{"compound": "C5H5I3GaN", "space_group": "P21/c, #14", "method": "r2SCAN+D3(BJ)", "atomic volume [Å³ per atom]": 19.2}
{"compound": "ordered Cs2AgAs0.5Sb0.5", "space_group": "Amm2, #38", "method": "DFT-HSE06", "atomic volume [Å³ per atom]": 40.5}
{"compound": "Sr6SbP5", "space_group": "P31m, #157", "method": "BLYP", "atomic volume [Å³ per atom]": 32.0}
{"compound": "In4N2AsSb", "space_group": "P-4m2, #115", "system": "+1% [100] uniaxial strain", "method": "DFT-PBEsol", "atomic volume [Å³ per atom]": 22.5}
{"compound": "Sr6ZnAl", "space_group": "Cmmm, #65", "method": "SevenNet-l3i5 (machine-learned potential)", "atomic volume [Å³ per atom]": 43.3}
{"compound": "gray As", "space_group": "R-3m", "system": "+1.2% biaxial strain in the (0001) plane", "observed": "unstrained As (R-3m): volume = 21.33 Å³/atom (78 K, diffraction)", "method": "r2SCAN+rVV10", "atomic volume [Å³ per atom]": 21.9}
{"compound": "AgSe", "space_group": "I4/m, #87", "method": "N12", "atomic volume [Å³ per atom]": 24.8}
{"compound": "beta-tin(II) sulfide", "observed": "SnS (Pnma): volume = 24.54 Å³/atom (diffraction)", "method": "DFT-PBEsol", "atomic volume [Å³ per atom]": 23.0}
{"compound": "Rh4CoAl5", "space_group": "P4/mmm, #123", "method": "DFT-PBEsol", "atomic volume [Å³ per atom]": 12.8}
{"compound": "Mn2CoSi", "space_group": "I4/mmm, #139", "method": "DFT (LDA)", "atomic volume [Å³ per atom]": 10.4}
{"compound": "IrAuS4", "space_group": "P2/m, #10", "system": "under biaxial strain of +0.75% in the (001) plane", "method": "MACE-MPA-0 (machine-learned potential)", "atomic volume [Å³ per atom]": 19.5}
{"compound": "Hf2ZnAl", "space_group": "Pmmm, #47", "method": "GAM", "atomic volume [Å³ per atom]": 18.5}
{"compound": "magnesium metagermanate", "space_group": "P21/m, #11", "system": "at 3 gigapascals", "observed": "MgGeO3 (C2/c) at ambient pressure: volume = 10.88 Å³/atom (293 K, diffraction)", "method": "PET-MAD-S 1.6+D3(BJ) (machine-learned potential)", "atomic volume [Å³ per atom]": 11.3}
{"compound": "ordered In0.5Al0.5P0.25As0.75", "space_group": "Cmmm, #65", "system": "at 4 gigapascals", "method": "DFT-r2SCAN", "atomic volume [Å³ per atom]": 19.4}
{"compound": "Ni10Au2In3Bi", "space_group": "Pmmm, #47", "method": "DFT-r2SCAN", "atomic volume [Å³ per atom]": 13.9}
{"compound": "fluorite-type PtSn2", "space_group": "Fm-3m, #225", "system": "under biaxial strain of +1.5% in the (111) plane", "observed": "unstrained PtSn2 (Fm-3m): volume = 22.25 Å³/atom (diffraction)", "method": "DFT-PBEsol", "atomic volume [Å³ per atom]": 22.7}
{"compound": "ZrSeTe", "space_group": "P21/m, #11", "system": "at 2 gigapascals", "method": "r2SCAN+D3(BJ)", "atomic volume [Å³ per atom]": 26.9}
{"compound": "Sn8GeSi7", "space_group": "P-4", "method": "PET-OMat-S (machine-learned potential)", "atomic volume [Å³ per atom]": 27.9}
{"compound": "Mo3Si5Ge", "space_group": "C2, #5", "method": "DFT-HSE06", "atomic volume [Å³ per atom]": 13.4}
{"compound": "lead manganese tungstate", "space_group": "P21/c, #14", "method": "DFT-PBEsol", "remark": "not the ground state", "atomic volume [Å³ per atom]": 12.9}
{"compound": "Sc5AsSe4", "space_group": "Immm, #71", "method": "HSE03", "atomic volume [Å³ per atom]": 20.2}
{"compound": "RhCu7", "space_group": "Fm-3m", "method": "DFT-PBEsol", "atomic volume [Å³ per atom]": 11.7}
{"compound": "HfFeAl5", "space_group": "P4/mmm, #123", "system": "at 5 gigapascals", "method": "DFT-r2SCAN", "atomic volume [Å³ per atom]": 15.2}
{"compound": "Pd3SeS5", "space_group": "R3, #146", "method": "rev-vdW-DF2", "atomic volume [Å³ per atom]": 17.6}